r2SCAN+U run on Rb2KVF6 in C2/m finished: other spins edge below the valence band top = 3.59 eV, other spins edge above the conduction band bottom = 1.24 eV
r2SCAN + SOC run on WCo3 in P-6m2 finished: magnetic anisotropy constant = -6.19 MJ/m³, magnetic anisotropy energy = -0.63 meV per magnetic atom
r2SCAN+rVV10 shifted to the HSE06 gap run on Rb2Mg3GeP4 in C222 finished: refractive index at 589 nm (along a) = 2.97, refractive index at 589 nm (along b) = 2.83, refractive index at 589 nm (along c) = 2.98
r2SCAN+rVV10 run on C15H16N2O5S in P-1 finished: mean Bader basin volume (C) = 8.9 Å³, mean Bader basin volume (H) = 6.2 Å³, mean Bader basin volume (O) = 15.6 Å³, mean Bader basin volume (N) = 13.0 Å³, mean Bader basin volume (S) = 25.4 Å³
DFT-r2SCAN run on HfZrO in P21/c finished: field gradient Vzz (Hf) = 5.28 ×10²¹ V/m², field gradient's asymmetry (Hf) = 0.68, quadrupole coupling size (Hf) = 430 MHz, highest NQR line (Hf) = 87.6 MHz, field gradient Vzz (Zr) = 3.37 ×10²¹ V/m², field gradient's asymmetry (Zr) = 0.67
DFT-HSE06 run on triclinic NbS3 finished: calculated least direct gap = 1.40 eV, calculated band gap with spin-orbit coupling = 1.09 eV; vs measured: band gap = 1.0 eV (photoconduction edge); NbS3 (type II, P21/m): band gap = 0.38 eV (Peierls gap 2Δ of the charge-density-wave state)
DFT-r2SCAN run on Y2CBi in P63/mmc finished: mean interband ε2 from 800 to 2500 nm = 20
DFT-r2SCAN run on ZnAl2SiO6 in C2/c finished: mean Bader basin volume (Zn) = 12.3 Å³, mean Bader basin volume (Al) = 3.6 Å³, mean Bader basin volume (Si) = 2.8 Å³, mean Bader basin volume (O) = 19.2 Å³
DFT-r2SCAN run on SrY3Al8 in P3m1 finished: states at the Fermi level = 0.59 per eV per atom
r2SCAN shifted to the HSE06 gap run on Ag2MgNpS4 in P2/m finished: calculated onset above band gap = 0.19 eV, onset of direct absorption at 10 per μm = 2.39 eV, direct absorption at 589 nm = 2.7 per μm, efficiency of an ideal solar cell 0.5 μm thick by direct absorption = 20.5 %
DFT-r2SCAN run on BaAg2In in R-3m finished: site moments (In) = 0.05 μB
DFT-r2SCAN run on ScRu2 in Fd-3m finished: magnetisation = 0.071 T, spin polarisation at Fermi level = -40 %
DFT-r2SCAN run on Ca3Rh4P4 in Immm finished: unscreened plasma energy of free electrons = 2.90 eV, least unscreened plasma energy over polarisations = 2.39 eV, lowest plasmon = 17.91 eV, plasmonic quality −ε1/ε2 at 633 nm = 0.13, sunlight absorbed by an opaque piece = 47 %, daylight through a 10 nm film = 34 %
r2SCAN+rVV10 shifted to the HSE06 gap run on Fr4RbBr5 in Immm finished: refractive index at long wavelengths = 1.65, electronic permittivity = 2.71, refractive index at 589 nm = 1.67, birefringence at long wavelengths = 0.002, birefringence at 589 nm = 0.002, Abbe number = 37
DFT-r2SCAN run on Cu5InP in P4/mmm (remark: metallic, and in good metals electrons carry most of the heat) finished: electronic thermal conductivity by Wiedemann Franz at 300 K = 72 W/(m K), bulk over shear modulus = 2.75, longitudinal sound speed = 4.85 km/s, transverse sound speed = 2.40 km/s, mean sound speed = 2.70 km/s, Debye temperature = 336 K, minimum lattice thermal conductivity = 0.94 W/(m K)
DFT-r2SCAN run on CeScS3 in Pnma finished: electron mass (along a) = 15 m_e, electron mass (along c) = 20 m_e, electron mass (along b) = 20 m_e
DFT-r2SCAN run on LaEuPd4P4 in P4/mmm finished: states at the Fermi level per eV per atom of its element (La 5d) = 0.35, states at the Fermi level per eV per atom of its element (La 4f) = 0.093, states at the Fermi level per eV per atom of its element (Eu 5d) = 0.24, states at the Fermi level per eV per atom of its element (Eu 4f) = 1.27, states at the Fermi level per eV per atom of its element (Pd 4d) = 0.26, states at the Fermi level per eV per atom of its element (P 3p) = 0.28
r2SCAN+U shifted to the HSE06 gap run on CaNiSnO(PO4)2 in Pnma finished: refractive index at 589 nm (along a) = 1.72, refractive index at 589 nm (along b) = 1.72, refractive index at 589 nm (along c) = 1.70
DFT-HSE06 run on LiBa2ReN4 in P21/m finished: calculated least direct gap = 2.83 eV, calculated band gap with spin-orbit coupling = 2.83 eV, calculated least direct gap with spin-orbit coupling = 2.83 eV
DFT-r2SCAN run on Ag8InGa2 in C2/m finished: elastic constant (C44) = 41.8 GPa, elastic constant (C55) = 11.6 GPa, elastic constant (C66) = 38.8 GPa, elastic constant (C15) = -7.7 GPa, elastic constant (C25) = -2.1 GPa, elastic constant (C35) = 9.2 GPa
DFT-r2SCAN run on BaRhAs2 in Cmcm finished: plasma frequency = 3.54 eV, rms Fermi velocity = 4.92 ×10⁵ m/s, resistivity times mean free path = 20.9 ×10⁻¹⁶ Ω m², lowest plasma frequency = 2.67 eV, highest plasma frequency = 4.35 eV, resistivity times mean free path along best axis = 15.3 ×10⁻¹⁶ Ω m²
r2SCAN+rVV10 run on ThTe in Pm-3m finished: electrons per atom (filled shells, Te 5p) = 4.1, band centre from the Fermi level (filled shells, Te 5p) = -4.14 eV
DFT-r2SCAN run on LiMnNpS4 in C2/c finished: calculated band gap = 0.24 eV
DFT-r2SCAN run on Y6Mg23Bi in Fm-3m (remark: metallic, and in good metals electrons carry most of the heat) finished: bulk over shear modulus = 2.13, longitudinal sound speed = 4.96 km/s, transverse sound speed = 2.67 km/s, mean sound speed = 2.98 km/s, Debye temperature = 304 K, minimum lattice thermal conductivity = 0.67 W/(m K)